* Nd2Te3 in Pnma: PBE+D3 volume 31.6 A^3/atom; vs lab value: volume = 31.72 Å³/atom (153 K, diffraction)
* Ni2P in P-62m: HSEsol volume 10.4 A^3/atom; vs lab value: volume = 11.17 Å³/atom (diffraction)
* C40 vanadium disilicide in #181: rev-vdW-DF2 volume 12.7 A^3/atom; vs lab value: volume = 12.82 Å³/atom (diffraction)
* calcite (calcium carbonate): revPBE+D3 volume 12.5 A^3/atom; vs lab value: volume = 12.29 Å³/atom (298 K, diffraction)
* xenotime thulium phosphate: BEEF-vdW volume 11.9 A^3/atom; vs lab value: volume = 11.62 Å³/atom (diffraction)
* CdFe2O4 spinel ferrite: HSE06+D3 volume 11.6 A^3/atom
* Pd2Ga in #62: vdW-DF-cx volume 14.4 A^3/atom; vs lab value: volume = 14.54 Å³/atom (diffraction)
* Ba2GdInTe5 in #36: r2SCAN+D3 volume 36.5 A^3/atom; vs lab value: volume = 35.32 Å³/atom (153 K, diffraction)
* corundum-type Mg4Ta2O9 in #165: revPBE+D3 volume 10.8 A^3/atom; vs lab value: volume = 10.82 Å³/atom (diffraction)
* BaB6 (barium hexaboride) in #221: r2SCAN meta-GGA volume 11.1 A^3/atom; vs lab value: volume = 11.11 Å³/atom (diffraction)
* α-Cd3P2 in P42/nmc: HSEsol volume 23.1 A^3/atom; vs lab value: Cd3P2 (Pn-3m): volume = 22.25 Å³/atom (diffraction)
* rock-salt barium oxide in #225: HSE06 hybrid DFT volume 21.2 A^3/atom
* CrCl2 (chromium(II) chloride) in #58: revPBE+D3 (remark: D3 may have made this false) volume 20.8 A^3/atom; vs lab value: volume = 22.88 Å³/atom (diffraction)
* Pb2V2O5(SeO3)2 in #2: revTPSS volume 14.1 A^3/atom; vs lab value: volume = 14.04 Å³/atom (293 K, diffraction)
* LuNiSi3 in #65: rev-vdW-DF2 volume 15.7 A^3/atom
* AgTe in Pnma: rev-vdW-DF2 volume 26.1 A^3/atom; vs lab value: volume = 25.74 Å³/atom (diffraction)
* lorandite (TlAsS2): optB88-vdW volume 26.7 A^3/atom; vs lab value: volume = 25.61 Å³/atom (diffraction)
* tetragonal TiRh: revTPSS volume 14.5 A^3/atom; vs lab value: volume = 14.95 Å³/atom (diffraction)
* Pb3(B3O7)(NO3) in Pnma: r2SCAN+D4 volume 13.4 A^3/atom; vs lab value: volume = 13.46 Å³/atom (293 K, diffraction)
* TbPO4 (terbium phosphate) in #141: HSE06 hybrid DFT volume 12.1 A^3/atom; vs lab value: volume = 12.18 Å³/atom (diffraction)
* CsCu2I3 in #63: optB88-vdW volume 34.8 A^3/atom; vs lab value: volume = 34.94 Å³/atom (diffraction)
* Cr23C6 in Fm-3m: r2SCAN0 volume 12.4 A^3/atom; vs lab value: volume = 10.41 Å³/atom (diffraction)
* Li2PbGeS4 in #121: r2SCAN+D3 volume 20.5 A^3/atom
* Cs2TlAgBr6 in #225: PBE+D3 volume 34.5 A^3/atom
* Zn2MoO4(TeO3) in #4: vdW-DF2 volume 15.6 A^3/atom; vs lab value: volume = 14.14 Å³/atom (293 K, diffraction)
* cristobalite-like boron phosphate: DFT (PBEsol) volume 10.6 A^3/atom; vs lab value: volume = 10.38 Å³/atom (diffraction)
* Ti5Ge3 in #193: BLYP volume 16.9 A^3/atom; vs lab value: volume = 16.06 Å³/atom (diffraction)
* RbTiO(PO4) (rubidium titanyl phosphate) in #33: r2SCAN+rVV10 volume 13.8 A^3/atom; vs lab value: volume = 14.00 Å³/atom (diffraction)
* TeI4 (tellurium tetraiodide) in #141: PBE0 volume 50.9 A^3/atom
* RbPb2Cl5 in #14: revPBE volume 38.5 A^3/atom
* KV4O10 in #63: RPBE (remark: it relaxed far from the starting structure) volume 16.7 A^3/atom; vs lab value: volume = 13.26 Å³/atom (diffraction)
* HgIn2Se4 (mercury indium selenide) in #82: HSEsol volume 28.2 A^3/atom; vs lab value: volume = 28.00 Å³/atom (diffraction)